Experiment gives KCaCO3F (P-6m2) a volume of 14.34 Å³/atom (295 K, diffraction). With MACE-MPA-0 (machine-learned potential), we obtain for KCaCO3F [P-6m2] a volume per atom of 15 Å³ per atom.
With DFT-LDA, we obtain for a neutral missing Sb atom (VSb) (site 3 of 6) in AlIn5Sb6 [Pm] (24-atom cell) an average outward displacement of the defect's nearest neighbors of -0.290 Å and a largest displacement magnitude among host-lattice atoms of 0.976 Å.